Computed values

Ge substituting for Ga in Ta2GaC MAX phase (space group P63/mmc) (1 in 8) was studied in optB88-vdW (remark: doubtful: it includes the strain energy of another functional's geometry), where its substitution energy equals 0.3 eV. Within SOGGA, a neutral hydrogen interstitial defect in orthorhombic SbZr (space group Cmcm, orthorhombic) (36-atom cell) is found to have a density of states within about 0.4 eV of the Fermi level of 0.585 states/eV per atom. Within r2SCAN+rVV10, tetragonal AgCoCu₄ (space group P4mm, tetragonal) is found to have a volume of 12 Å³/atom. Substitutional palladium on the platinum site in tetragonal PtRh₃Y₄ (space group P4/mmm, tetragonal) (1 in 4) was studied in HSE06, where its density of states within about 0.4 eV of the Fermi level equals 0.406 states/eV per atom. Substitutional tungsten on the germanium site in tetragonal Ge₂Hf₃ (space group P4/mbm, tetragonal) (1 in 12) was studied in r2SCAN, where its lattice constant a equals 7.151 Å, its lattice constant c equals 3.704 Å, its mean distance from the doped site to its 9 nearest neighbours equals 2.788 Å and its change in volume per atom equals 1.013 %. A neutral indium-on-nickel antisite defect in hexagonal AuIn₂Ni₃ (space group P6̄m2, hexagonal) (36-atom cell) was studied in r2SCAN, where its density of states within about 0.4 eV of the Fermi level equals 0.547 states/eV per atom. The (100) surface of ScZr2Au6 (space group C2/m) (6.5 Å film) was studied in HSE12s, where its work function equals 3.6 eV. Substitutional calcium on the tin site in 2H-S₂Sn (space group P3̄m1, trigonal) (1 in 9) was studied in HSE06+D3(BJ) (remark: doubtful: the cells may be in different spin or electronic states, so their differences needn't come from the stated change), where its calculated widest gap near the Fermi level equals 1.676 eV. As measured, S2Sn (P-3m1) has a band gap of 2.1 eV (n-type). trigonal BN₂Sc (space group P3m1, trigonal) was studied in HLE17, where its calculated band gap equals 2.7 eV. GaAl2N3 (space group Cc) was studied in HSE06, where its calculated band gap equals 4.6 eV. When GaAl2N3 (alloy, P63mc) is measured, the band gap is 4.87 eV (film, optical transmittance and reflectance). tetragonal CrGe₃Ti₄ (space group I4/mcm, tetragonal) was studied in PBEsol, where its lattice constant a equals 9.789 Å, its lattice constant c equals 4.909 Å, its density equals 6.514 g/cm³, its mean distance to the nearest neighbour equals 2.532 Å and its shortest distance between two atoms equals 2.454 Å. Within MS-B86bl, antiperovskite Ba3SnO (space group Pm-3m) is found to have a volume of 33 Å³/atom. In experiments on Ba3SnO (Pm-3m), the volume is 32.34 Å³/atom (diffraction). Within PBEsol, a neutral vacant gallium site in monoclinic ordered Ga₀.₅Al₀.₅P₀.₅Sb₀.₅ (space group P2/m, monoclinic) (32-atom cell, from the pure elements) is found to have a defect formation energy of 0.6 eV. Within r2SCAN, the (001) facet of orthorhombic Mo₂Nb₃W (space group Imma, orthorhombic) (13.6 Å film) is found to have a work function of 4.6 eV. The (100) facet of tetragonal Cu₂MnNi (space group I4/mmm, tetragonal) (5.3 Å film) was studied in LDA, where its density of states within about 0.2 eV of the Fermi level equals 0.794 states/eV per atom, its spin polarisation near the Fermi level equals -23.82 % and its largest spin moment on one atom equals 3.642 μB. Within r2SCAN, substitutional tin on the aluminum site in tetragonal Al₂N₃Sc (space group I4̄m2, tetragonal) (1 in 10) is found to have a lattice constant a of 3.228 Å, a lattice constant c of 13.80 Å, a mean distance from the doped site to its 4 nearest neighbours of 2.081 Å and a change in volume per atom of 2.511 %.